DFT-r2SCAN predicts that CsN$_3$S$_2$O$_4$ (space group P2$_1$/c) has a nearest neighbours (N–N) of 1.15 Å, a nearest neighbours (S–O) of 1.46 Å and a nearest neighbours (Cs–O) of 3.15 Å.
DFT-r2SCAN gives the Hf-Zr-Bi compound HfZrBi (space group I4mm) a states at Fermi level with spin-orbit coupling of 0.60 per eV per atom.
r2SCAN+rVV10 predicts that HgS (mercuric sulfide) (space group Pmn2$_1$) has a volume of 23.7 Å³ per atom. Experimentally, HgS (F-43m) has a volume of 25.05 Å³/atom (diffraction).
DFT-r2SCAN gives the Fe-Rh-Al compound Fe$_2$Rh$_3$Al (space group Cmmm) an absorption of a small sphere in water (400 to 700 nm) of 11 μm²/μm³ and an absorption of a small sphere in water (700 to 1350 nm) of 4.4 μm²/μm³.
r2SCAN+rVV10 gives Ba4CaS5 (space group R-3m) a mean Bader basin volume (Ba) of 27.2 Å³, a mean Bader basin volume (Ca) of 14.6 Å³ and a mean Bader basin volume (S) of 36.4 Å³.
r2SCAN+rVV10 predicts that Rb$_4$P$_{21}$I (space group Cmcm) has a theoretical band gap of 1.36 eV.
r2SCAN+U+rVV10 gives francium chromium iodide (Fr$_2$CrI$_4$) (space group I4/mmm) a states at the Fermi level per eV per atom of its element (Cr 3d) of 0.43 and a states at the Fermi level per eV per atom of its element (I 5p) of 0.066.
DFT-r2SCAN gives La5AgAl4 (space group P4/mmm) a states at the Fermi level of 0.50 per eV per atom.
r2SCAN+U predicts that protactinium tungsten oxide (PaWO$_4$) (space group I$\bar{4}$m2) has a volume of 15.4 Å³ per atom.
DFT-HSE06 gives potassium gallium telluride (KGaTe$_3$) (space group P1) a theoretical least direct gap of 2.13 eV, a theoretical band gap with spin-orbit coupling of 1.90 eV and a theoretical least direct gap with spin-orbit coupling of 2.08 eV.
DFT-r2SCAN predicts that Cu3Ag (space group R-3m) has a states at the Fermi level per eV per atom of its element (Cu 3d) of 0.094 and a states at the Fermi level per eV per atom of its element (Ag 4d) of 0.045.
DFT-r2SCAN predicts that copper tantalum sulfide (CuTaS$_2$) (space group P6$_3$/mmc) has a reflectance (450 nm) of 26 %, a reflectance (550 nm) of 43 %, a reflectance (633 nm) of 43 % and a reflectance (650 nm) of 42 %.
r2SCAN with spin–orbit coupling predicts that silver gallium tin selenide (AgGaSnSe$_4$) (space group I$\bar{4}$) has a valence split off energy of 0.27 eV, a valence spin splitting of 0.00 meV, a valence spin splitting coefficient α of 0.08 eV Å and a conduction spin splitting of 0.00 meV.
DFT-r2SCAN gives strontium gold silicide (SrAu$_6$Si$_2$) (space group P4/mmm) a unscreened plasma energy of free electrons of 5.31 eV, a least unscreened plasma energy over polarisations of 4.25 eV, a lowest plasmon of 11.85 eV, a plasmonic quality −ε1/ε2 at 633 nm of 0.40, a sunlight absorbed by an opaque piece of 36 % and a daylight through a 10 nm film of 26 %.
DFT-r2SCAN predicts that LaNiRhB2C (space group I-4m2, #119) has a shear modulus of 77.1 GPa, a Young's modulus of 203 GPa, a Poisson ratio of 0.32, a density of 7.52 g/cm³, a hydrostatic bulk modulus of 189 GPa and a universal anisotropy index of 0.56.
DFT-r2SCAN predicts that lithium yttrium plutonium sulfide (Li$_4$YPu$_3$S$_8$) (space group R$\bar{3}$m) has an electron mass (in the ab plane) of 4.4 m_e and an electron mass (along c) of 22 m_e.